{"compound": "Pt2Cl5F3", "space_group": "Cm", "method": "PBE0", "calculated bandgap [eV]": 2.7}
{"compound": "wurtzite BeTe", "space_group": "P63mc", "system": "at 1 GPa", "method": "r²SCAN", "remark": "without LO-TO splitting", "highest Γ-point phonon frequency [cm-1]": 512, "observed": "BeTe (F-43m): highest zone-centre phonon = 461 cm⁻¹ (film, Raman scattering)"}
{"compound": "wurtzite GaP", "space_group": "P63mc", "system": "+1.2% biaxial strain in the (10-10) plane", "method": "r²SCAN", "calculated lowest direct band-gap energy E_dir [eV]": 1.715, "observed": "GaP (P63mc): band gap = 2.19 eV (nanostructure, film, 10 K, photoluminescence excitation)"}
{"compound": "LaNi2P2", "space_group": "I4/mmm", "method": "r²SCAN", "lattice parameter a [Å]": 3.991, "lattice parameter c [Å]": 9.698, "density ρ [g cm⁻³]": 6.843, "mean nearest-neighbour distance [Å]": 2.452, "d_min(La–first shell) [Å]": 3.109, "maximum first-shell La–neighbour separation r_max [Å]": 3.140, "observed": "a = 4.01, c = 9.604 Å (295 K, X-ray diffraction)"}
{"compound": "Au2HfSr", "space_group": "P4/mmm", "system": "on the lattice of SrHfPd2", "method": "LDA", "remark": "doubtful", "avg. Fermi velocity v_F [10⁵ m/s]": 4.025}
{"compound": "CuHfSc2", "space_group": "P4/mmm", "system": "+1% uniaxial strain along [001], other dimensions held", "method": "LAK", "average DOS within approximately ±0.2 eV of the Fermi level [states/eV per atom]": 0.993, "avg. Fermi velocity v_F [10⁵ m/s]": 2.882}
{"compound": "In3AgAs2Te2", "space_group": "P-4m2", "method": "PBEsol", "bulk modulus K [GPa]": 50}
{"compound": "Pt5Fe", "space_group": "Cmmm", "method": "PBEsol", "bulk modulus K [GPa]": 268}
{"compound": "Ba2HFI2", "space_group": "P-4m2", "system": "+1.6% uniaxial strain along [110]", "method": "PET-MAD-S 1.6 (machine-learned potential)", "volume [A^3/atom]": 29}
{"compound": "Pd2B", "space_group": "I4/mcm", "method": "PBEsol", "ΔE_f [eV per atom]": -0.1}
{"compound": "Mo5Sc", "space_group": "C2/m", "system": "at 6 GPa", "method": "r²SCAN", "volume [A^3/atom]": 16}
{"compound": "Ba2ZrGeO6", "space_group": "Fm-3m", "system": "on the lattice of Ba2ZrSnO6", "method": "GW (G₀W₀@r2SCAN)", "calculated lowest direct band-gap energy E_dir [eV]": 4.930}
{"compound": "Ga2InSbAs4", "space_group": "Pmm2", "method": "MACE-MPA-0 (machine-learned potential)", "ΔE_f [eV per atom]": -0.1}
{"compound": "Hf3CO2", "space_group": "Immm", "system": "-2% biaxial strain in the (001) plane", "method": "PBEsol", "remark": "without LO-TO splitting", "highest Γ-point phonon frequency [cm-1]": 719}
{"compound": "Ag3Pt", "space_group": "Pm-3m", "method": "PBEsol+SOC", "avg. Fermi velocity v_F [10⁵ m/s]": 7.168}
{"compound": "ε-SnAg3", "space_group": "Pmmn", "method": "MS-B86bl", "ΔE_f [eV per atom]": -0.1, "observed": "formation enthalpy = -16.7 kJ/mol (ε, 298 K, nominal composition Ag0.744Sn0.256, tin solution calorimetry)"}
{"compound": "InAg4Au", "space_group": "P3m1", "method": "AM05", "volume [A^3/atom]": 18}
{"compound": "SnLa2Se", "space_group": "R-3m", "method": "PBEsol", "volume [A^3/atom]": 31}
{"compound": "TaRuIrAl", "space_group": "Pmmm", "method": "PBEsol", "ΔE_f [eV per atom]": -0.6}
{"compound": "stibnite Sb2S3", "system": "+3% biaxial strain in the (001) plane", "method": "r2SCAN50", "calculated bandgap [eV]": 3.6, "observed": "unstrained Sb2S3 (orthorhombic stibnite, Pnma): band gap = 1.7 eV (single crystal, optical absorption)"}
{"compound": "BiSrBaAsO6", "space_group": "R3", "method": "LDA", "ΔE_f [eV per atom]": -2.3}
{"compound": "In4NPAs2", "space_group": "R3m", "system": "-1% uniaxial strain along [1-100]", "method": "HSE06", "average DOS within approximately ±0.2 eV of the Fermi level [states/eV per atom]": 0.056, "strain-induced change in total energy [meV per atom]": 0.530, "uniaxial stress σ (positive in tension) [GPa]": -0.734}
{"compound": "alpha-CO", "space_group": "P213", "method": "vdW-DF3-opt2", "volume [A^3/atom]": 20}
{"compound": "RuSc6P2", "space_group": "P-62m", "method": "PBEsol+DMFT", "largest screened d-shell local moment in the paramagnetic phase [μB]": 0.057, "largest equal-time local magnetic moment of any d shell [μB]": 1.477, "m*/m_band": 1.008}
{"compound": "ordered In0.5Al0.5Sb0.25As0.75", "space_group": "P-4m2", "system": "+1.5% uniaxial strain along [001], other dimensions held", "method": "PBEsol", "strain-induced change in total energy [meV per atom]": 1.517, "uniaxial stress σ (positive in tension) [GPa]": 1.207}
{"compound": "Ti4Al3", "space_group": "P6/mmm", "system": "+1.5% shear strain between [1-100] and [0001]", "method": "HISS", "calculated bandgap [eV]": 0.0}
{"compound": "Hf3Fe2Ni", "space_group": "P4/mmm", "system": "+3% uniaxial strain along [100]", "method": "BLYP", "average DOS within approximately ±0.2 eV of the Fermi level [states/eV per atom]": 0.951, "uniaxial stress σ (positive in tension) [GPa]": 5.044}
{"compound": "AuAg2Pt3Ca3Sr3", "space_group": "C2", "system": "-1.2% biaxial strain in the (100) plane", "method": "PBEsol", "average DOS within approximately ±0.4 eV of the Fermi level [states/eV per atom]": 0.409, "strain-induced change in total energy [meV per atom]": 2.472, "average of the two in-plane principal stresses (tension taken as positive) [GPa]": -1.319}
{"compound": "HfCdN2", "space_group": "R-3m", "system": "-1.6% biaxial strain in the (0001) plane", "method": "PBEsol", "lowest optical phonon frequency at Γ (imaginary shown as negative) [cm-1]": 63.35, "mean electronic dielectric constant ε_∞": 9.576, "long-wavelength refractive index n_∞ averaged over polarisation directions": 3.094, "double refraction (n_e − n_o)": -0.171}
{"compound": "Co3Ge", "space_group": "Pm-3m", "method": "r²SCAN", "remark": "doubtful", "average DOS within approximately ±0.2 eV of the Fermi level [states/eV per atom]": 0.995, "avg. Fermi velocity v_F [10⁵ m/s]": 3.102, "spin polarization near E_F [%]": -56.68}
{"compound": "AgYAs", "space_group": "P63/mmc", "system": "on the lattice of YPdAs", "method": "TM", "average DOS within approximately ±0.2 eV of the Fermi level [states/eV per atom]": 0.544}
{"compound": "Sn2Ba3O7", "space_group": "Cmmm", "system": "+1% biaxial strain in the (001) plane", "method": "PBEsol", "volume [A^3/atom]": 16}